First-principles data

formula, symmetry, system, theory, remark, result, measured
ordered In0.5Ga0.5S0.5Se0.5, -, 2D sheet, HSE, doubtful, VBM depth below vacuum 6.40 eV, -
Ga2AlN3, P3m1, "carbon dopant on a nitrogen site (CN) (next to 3 Al and 1 Ga), 1 in every 12 substituted", vdW-DF-cx, doubtful: it includes the strain energy of another functional's geometry, substitution energy E_sub 4.76 eV, -
eulytine (Bi4Si3O12), -, "neutral silicon vacancy (VSi), 38-site supercell", GGA-PBE, -, calculated widest DOS gap near the Fermi level E_F 3.407 eV; calculated energy gap between occupied and unoccupied states 0.000 eV, "undoped Bi4Si3O12 (I-43d): optical gap = 4.35 eV (single crystal, transmission cut-off wavelength)"
ordered W0.5Mo0.5S1.25Se0.75, P3m1, "antimony dopant on a sulfur site (SbS) (site 4 of 5), 1 in every 15 substituted", PBE+D3(BJ), -, substitution energy E_sub 2.75 eV, -